{"compound": "La8Sc8SbAsSe12S8Br2", "space_group": "P1", "method": "r²SCAN", "average volume per atom [Å³/atom]": 25.3}
{"compound": "CaO", "space_group": "#63", "method": "r²SCAN", "average volume per atom [Å³/atom]": 14.9, "expt.": "CaO (Fm-3m): volume 13.95 Å³/atom (298 K, diffraction)"}
{"compound": "wakefieldite (YVO4)", "method": "r²SCAN", "average volume per atom [Å³/atom]": 13.3, "expt.": "volume 13.28 Å³/atom (diffraction)"}
{"compound": "Li3ScAl2C3", "space_group": "#44", "method": "r²SCAN", "average volume per atom [Å³/atom]": 10.7}
{"compound": "Ir8As8Te3Se5", "space_group": "R3", "method": "r2SCAN+rVV10", "average volume per atom [Å³/atom]": 18.4}
{"compound": "Lu6Y4Te15", "space_group": "#12", "method": "r2SCAN+D4", "average volume per atom [Å³/atom]": 33.8}
{"compound": "Cd3Sn2TeI4Br4", "space_group": "#164", "method": "r2SCAN+rVV10", "average volume per atom [Å³/atom]": 33.1}
{"compound": "geikielite (MgTiO3)", "space_group": "#148", "method": "HSE06+D3", "average volume per atom [Å³/atom]": 9.9, "expt.": "volume 10.25 Å³/atom (diffraction)"}
{"compound": "Co3B4", "space_group": "#71", "method": "r²SCAN", "average volume per atom [Å³/atom]": 7.6}
{"compound": "InTaF6", "space_group": "Ia-3", "method": "r²SCAN", "average volume per atom [Å³/atom]": 17.6}
{"compound": "h-GaTe", "method": "r2SCAN+rVV10", "average volume per atom [Å³/atom]": 30.3, "expt.": "GaTe (C2/m): volume 29.94 Å³/atom (diffraction)"}
{"compound": "Ti2Hg2N", "space_group": "#166", "method": "r²SCAN", "average volume per atom [Å³/atom]": 16.2}
{"compound": "BaLaGaTiO6", "space_group": "P21/m", "method": "r²SCAN", "average volume per atom [Å³/atom]": 12.3}
{"compound": "Co3SbTe2", "space_group": "Cmcm", "method": "r²SCAN", "average volume per atom [Å³/atom]": 18.4}
{"compound": "Na2LiBiO4", "space_group": "#13", "method": "r2SCAN+rVV10", "average volume per atom [Å³/atom]": 12.0}
{"compound": "CaGeO3", "space_group": "#148", "method": "r²SCAN", "average volume per atom [Å³/atom]": 11.6, "expt.": "CaGeO3 (Pnma): volume 10.32 Å³/atom (diffraction)"}